Computed values

## LuPd2Au2 (C2/m, No. 12)
r2SCAN results
V/N: 17.6 Å^3/atom

## TiTaNbRh (F-43m, No. 216)
r2SCAN results
V/N: 16.1 Å^3/atom

## Al3InSe4 (Cm, No. 8)
rev-vdW-DF2 results
V/N: 26.2 Å^3/atom

## SrCa2Zn3 (P4/mmm, No. 123)
r2SCAN+rVV10 results
V/N: 25.5 Å^3/atom

## K5Na3O4 (Imm2, No. 44)
r2SCAN results
V/N: 21.5 Å^3/atom

## CaTaNO2 (I4/mcm, No. 140)
PBEsol results
V/N: 12.0 Å^3/atom

## Bi3Sb2Se (C2/m, No. 12)
SOGGA results
V/N: 29.5 Å^3/atom

## MgHgO2 (C2/c, No. 15)
MACE-MPA-0 (machine-learned potential) results
V/N: 13.7 Å^3/atom

## CaSc4Ga5 (P4/mmm, No. 123)
PET-OMAD-S (machine-learned potential) results
V/N: 19.1 Å^3/atom

## SrRuRhSi2 (I-4m2, No. 119)
r2SCAN results
V/N: 18.2 Å^3/atom

## Hg2Zn2STe3 (Cm, No. 8)
Stillinger-Weber (force field) results
V/N: 28.7 Å^3/atom

## Ba3CaSr2Fe2O12 (P-4)
PBEsol results
V/N: 14.2 Å^3/atom

## Ba5BiSbO2 (Cm, No. 8)
PBEsol results
V/N: 33.0 Å^3/atom

## Mg4ZnNi3O8 (P-6m2, No. 187)
rigid-ion Morse (force field) results
V/N: 11.1 Å^3/atom

## Zn2CdHgAs8 (C222, No. 21)
PBEsol results
V/N: 22.9 Å^3/atom

## Ta3TiRh4Cu16 (P-43m)
PBEsol results
V/N: 12.4 Å^3/atom

## BaHfP2 (C2/m)
PET-OMat-S (machine-learned potential) results
V/N: 24.7 Å^3/atom

## Na7Ag5Sb4O16 (P2)
HSE06 results
V/N: 13.2 Å^3/atom

## Pb2GeTe2Se (C2/c, No. 15)
PBEsol results
V/N: 29.0 Å^3/atom

## CuInSnTeSe3 (P1)
PBEsol results
V/N: 27.3 Å^3/atom

## CoIn2Cu2 (Fmmm, No. 69)
r2SCAN results
remark: doubtful
V/N: 16.3 Å^3/atom

## KP (P212121)
PBEsol results
V/N: 27.3 Å^3/atom
measured: volume = 27.59 Å³/atom (diffraction)

## W4MoS6Te4 (Cm)
rVV10 results
V/N: 22.0 Å^3/atom

## Ti5WGe2Si2 (Cmmm, No. 65)
PET-OMAD-S (machine-learned potential) results
V/N: 15.0 Å^3/atom

## wurtzite mercury telluride
MACE-MPA-0+D3(BJ) (machine-learned potential) results
V/N: 35.3 Å^3/atom
measured: HgTe (F-43m): volume = 33.85 Å³/atom (diffraction)

## LaFe2AlO6 (Imm2, No. 44)
CHGNet 0.3.0 (machine-learned potential) results
V/N: 11.3 Å^3/atom

## Y6NiGe2 (P-62m, No. 189)
MACE-MPA-0 (machine-learned potential) results
V/N: 25.0 Å^3/atom

## Sr3CaGe2O8 (Amm2, No. 38)
r2SCAN results
V/N: 12.7 Å^3/atom

## GdCuO3 (Pnma, No. 62)
PBEsol results
V/N: 11.4 Å^3/atom

## Li2Mn3Te4 (Cm, No. 8)
PBEsol results
V/N: 25.2 Å^3/atom

## Mg8TaNb3O18 (P3)
PBEsol results
V/N: 10.7 Å^3/atom

## Nb4B2SnS (P-6m2, No. 187)
r2SCAN results
V/N: 15.3 Å^3/atom